AlB2N3 (space group No. 8), -3% uniaxial strain along [100]; HSE06; calculated band gap: 4.0 eV
TeP2O6F2 (space group No. 147); DD-r²SCANH; calculated band gap: 6.9 eV
Ti5Pd (space group No. 65), +3% uniaxial strain along [100], other dimensions held; LDA (VWN); calculated band gap: 0.0 eV
In2Al3P2Sb3 (space group R3m), at 2 GPa; HSE06; calculated band gap: 0.5 eV
Ga3BP4 (space group No. 25); MGGAC; calculated band gap: 1.6 eV
hexagonal close-packed titanium, +1.5% shear strain between [11-20] and [1-100]; LDA; calculated band gap: 0.0 eV; vs experimental value: unstrained Ti (P63/mmc): band gap 0 eV (a metal, no gap)
Zr4CdSiC2 (space group P-6m2), on the lattice of Zr4InSiC2; r²SCAN; calculated band gap: 0.0 eV
ScPdAg4 (space group F-43m); r²SCAN+SOC; calculated band gap: 0.0 eV